{"formula": "MnSn2Te4", "sg": "No. 166", "xc": "r2SCAN+rVV10", "E_exf [meV Å⁻²]": 21.0, "exfoliation energy E_exf (dispersion term omitted) [meV Å⁻²]": 5.8}
{"formula": "Ag2HgSnTe4", "sg": "No. 121", "case": "face: (0 0 1)", "xc": "r2SCAN+rVV10, with faces that a learned potential relaxed and DFT didn't", "formation energy of a 5 nm nanoparticle from MLIP-relaxed slabs (no DFT relaxation) [eV per atom]": -0.041}
{"formula": "RhSb2", "sg": "P21/c", "case": "(100) surface, slab: large", "xc": "r2SCAN", "adsorption energy E_ads of H at the r2SCAN level [eV]": -0.15, "ΔE_CO* (r2SCAN) [eV]": -1.497, "E_ads(H) − E_ads(CO) (r²SCAN) [eV]": 1.35}
{"formula": "Ho5Tl4", "sg": "No. 193", "case": "(21-32) surface plane", "xc": "r2SCAN", "electron work function [eV]": 3.57}
{"formula": "Li7NbO6", "sg": "R3", "xc": "r2SCAN", "formation enthalpy [eV per atom]": -2.33}
{"formula": "C14 Laves phase BaMg2", "case": "H in an interstitial position (H_{i})", "xc": "revTPSS", "total magnetic moment of the cell with one extra H atom relative to the pristine cell [Bohr magnetons]": 0.00}
{"formula": "AlIr3La2", "sg": "No. 166", "xc": "r2SCAN", "energy cost of the most favourable interchange of two atoms of different species [eV]": 1.22}
{"formula": "Li2Ag6Al", "sg": "P42/mnm", "case": "neutral Li vacancy", "xc": "r2SCAN", "change in net magnetic moment per vacancy [Bohr magnetons]": 0.00}
{"formula": "B2Ni3Zn", "sg": "No. 12", "xc": "r2SCAN", "shear modulus μ [GPa]": 94, "E-modulus [GPa]": 247}
{"formula": "Ag8Hg4CoGe3O16", "sg": "C2", "xc": "r2SCAN", "ρ_calc [g/cc]": 7.54, "decomposition energy (negative if stable) [meV per atom]": 97, "cohesive energy (E_coh) [eV per atom]": 3.41}
{"formula": "BiO5PbV", "sg": "No. 12", "xc": "r2SCAN", "formation enthalpy [eV per atom]": -1.94}
{"formula": "AsBiSe2Te", "sg": "No. 160", "xc": "HSE06", "calculated minimum direct band gap [eV]": 0.69, "calculated E_g^SOC [eV]": 0.24}
{"formula": "As4CdGe2Mg", "sg": "No. 82", "xc": "r2SCAN", "net spin moment [Bohr magnetons per atom]": 0.00}
{"formula": "ordered Cd0.25Zn0.75S", "sg": "No. 121", "case": "against: water", "xc": "G0W0@r2SCAN", "calculated E_g^G₀W₀ [eV]": 3.30, "experiment": "Cd0.25Zn0.75S (alloy, P63mc): band gap 3.2 eV (film, optical absorption)"}
{"formula": "BiMg2O6P", "sg": "No. 63", "xc": "HSE06", "calculated minimum direct band gap [eV]": 5.09}
{"formula": "Ti15MoS32", "sg": "R-3m", "case": "no spin", "xc": "r2SCANh", "formation enthalpy [eV per atom]": -1.45}
{"formula": "BeGa2N4Si", "sg": "No. 121", "xc": "HSE06", "calculated minimum direct band gap [eV]": 4.86, "calculated E_g^SOC [eV]": 4.68}
{"formula": "Th8Pd30Zn2O", "sg": "P4/mmm", "case": "no spin", "xc": "r2SCAN", "average volume per atom [Å³ per atom]": 17.5}
{"formula": "Au2Gd3In3", "sg": "No. 189", "case": "(21-31) surface plane", "xc": "r2SCAN+rVV10", "γ_surf [J/m2]": 1.26}
{"formula": "Hg3S2Se", "sg": "No. 9", "case": "F in an interstitial position (F_{i})", "xc": "the study of a defect (r2SCAN+rVV10, against HSE06's band edges)", "ΔH_f of the defect at E_F = E_VBM + E_g/2 in its most favorable growth limit [eV]": 0.96, "energy to form the interstitial from its elemental reservoir at a mid-gap Fermi level [eV]": -1.55}
{"formula": "Ca2O4V", "sg": "No. 55", "case": "neutral missing vanadium atom (Va_{V}), at the V-rich extreme", "xc": "r2SCAN+U", "energy of formation [eV]": 5.84}
{"formula": "ScNi2In2", "sg": "P-3m1", "case": "(01-11) surface, no spin", "xc": "r2SCAN", "γ_surf [J/m2]": 1.45}
{"formula": "CeNi2Al3", "sg": "P6/mmm", "xc": "r2SCAN", "maximum on-site magnetic moment [Bohr magnetons]": 0.58, "saturation magnetisation μ_0M_s [T]": 0.00, "unsigned degree of spin polarisation at E_F [%]": 0.00, "energy advantage of parallel spin alignment over the best alternative arrangement [meV per magnetic atom]": -15}
{"formula": "β-Ga2Se3", "sg": "No. 9", "xc": "the study of doping limits (r2SCAN, against HSE06's band edges)", "n-type Fermi-level limit below E_C [eV]": 0.01, "p-type Fermi-level pinning energy above the valence-band maximum [eV]": -0.02, "max(n-type doping limit below CBM, p-type doping limit above VBM) [eV]": 0.01}
{"formula": "MnRh4", "sg": "No. 87", "xc": "r2SCAN", "average volume per atom [Å³ per atom]": 13.7}
{"formula": "GaN3Sr3", "sg": "No. 176", "case": "gap: HSE06, wavelength: 589, thickness: 500", "xc": "an independent-particle absorption spectrum (r2SCAN, shifted to HSE06's gap)", "calculated absorption onset relative to the band gap [eV]": 0.32, "refractive index at a wavelength of 589 nm": 2.72, "birefringence value (Δn) at λ = 589 nm": 0.631}
{"formula": "BaBiLaO6Sr", "sg": "No. 2", "xc": "r2SCAN", "ρ_calc [g/cc]": 6.73, "decomposition energy (negative if stable) [meV per atom]": 11, "cohesive energy (E_coh) [eV per atom]": 5.30}
{"formula": "Nb3NiSi3", "sg": "No. 12", "case": "(001) surface plane, without spin polarization", "xc": "r2SCAN", "electron work function [eV]": 4.32}
{"formula": "Ag8Al8PoS15", "sg": "C2", "xc": "G0W0 with spin-orbit coupling", "calculated bandgap energy [eV]": 2.49}
{"formula": "LaNi4Pt", "sg": "No. 65", "case": "(010) surface plane", "xc": "r2SCAN", "remark": "on the LaPt side of (010), O next to La, H to Pt", "E_FS(H2O dissociation, adjacent fragments, r²SCAN) [eV]": -2.39}
{"formula": "CaLaCo4Ge4", "sg": "P4/mmm", "xc": "r2SCAN", "maximum on-site magnetic moment [Bohr magnetons]": 1.02, "saturation magnetisation μ_0M_s [T]": 0.00, "unsigned degree of spin polarisation at E_F [%]": 0.00, "energy advantage of parallel spin alignment over the best alternative arrangement [meV per magnetic atom]": -33}
{"formula": "CaIn2Se4", "sg": "No. 70", "case": "(110) surface plane", "xc": "r2SCAN+rVV10", "remark": "perhaps lowered by a distortion", "γ_surf [J/m2]": 0.49}